DFT results

| crystal | space group | case | experiment | functional | remark | result |
|---|---|---|---|---|---|---|
| scandium monosulfide | P6<sub>3</sub>/mmc, No. 194 | Y<sub>Sc</sub>, 1/18 substitution | - | DFT (LDA) | - | DOS near E<sub>F</sub> (about ±0.4 eV) 0.608 states/eV per atom |
| Ti<sub>5</sub>Al<sub>2</sub>C<sub>2</sub>N | R-3m, No. 166 | Hf<sub>Ti</sub> (next to 3 C), 1/20 substitution | - | SOGGA | - | DOS near E<sub>F</sub> (about ±0.4 eV) 0.389 states/eV per atom |
| hcp silver | - | Li<sub>Ag</sub>, 1/36 substitution | - | DFT (r2SCAN) | - | DOS near E<sub>F</sub> (about ±0.4 eV) 0.265 states/eV per atom |
| CuRh2O4 | I41/amd | - | ordered moment = 0.56 μB (tetragonally distorted spinel, powder, for Cu, 4 K, neutron scattering) | DFT (LDA) | - | DOS near E<sub>F</sub> (about ±0.4 eV) 0.930 states/eV per atom; largest atomic spin magnetic moment 0.000 μ_B |
| SrPdAg4 | F-43m | neutral Sr vacancy, 24-atom cell | - | DFT (r2SCAN) | - | DOS near E<sub>F</sub> (about ±0.4 eV) 0.270 states/eV per atom |
| Co<sub>6</sub>LiZnGa<sub>4</sub> | I4/mmm, No. 139 | - | - | HISS | - | DOS near E<sub>F</sub> (about ±0.4 eV) 0.248 states/eV per atom |
| Ti<sub>3</sub>Ga | Pm-3n, No. 223 | Vac<sub>Ga</sub><sup>0</sup>, 32-atom host supercell | - | r2SCAN+SOC | - | DOS near E<sub>F</sub> (about ±0.4 eV) 1.267 states/eV per atom |
| D03 Fe<sub>3</sub>Ge | - | Cr<sub>Ge</sub>, 1/8 substitution | - | DFT-PBEsol | doubtful | DOS near E<sub>F</sub> (about ±0.4 eV) 0.897 states/eV per atom; degree of spin polarisation around E<sub>F</sub> 2.40 %; total magnetic moment per cell 39.9 μ_B; largest atomic spin magnetic moment 2.628 μ_B |
| Zr<sub>3</sub>PdAl<sub>3</sub>Ge<sub>2</sub> | P31m, No. 157 | Zn<sub>Ge</sub>, 1/6 substitution | - | DFT (r2SCAN) | - | DOS near E<sub>F</sub> (about ±0.4 eV) 0.598 states/eV per atom |
| Pd<sub>8</sub>PtTe<sub>6</sub> | Cm, No. 8 | close dopant pair | - | DFT-PBEsol | - | DOS near E<sub>F</sub> (about ±0.4 eV) 0.532 states/eV per atom; energy of the pair relative to the two isolated defects 0.097 eV |
| CaY<sub>2</sub>ZrAs<sub>4</sub> | P2/m, No. 10 | Na<sub>Ca</sub>, 1/4 substitution | - | hybrid DFT (HSE06) | - | DOS near E<sub>F</sub> (about ±0.4 eV) 0.177 states/eV per atom |
| Zr<sub>2</sub>Ti<sub>3</sub>Si<sub>4</sub> | P2<sub>1</sub>/c, No. 14 | - | - | HSE12 | - | DOS near E<sub>F</sub> (about ±0.4 eV) 0.408 states/eV per atom |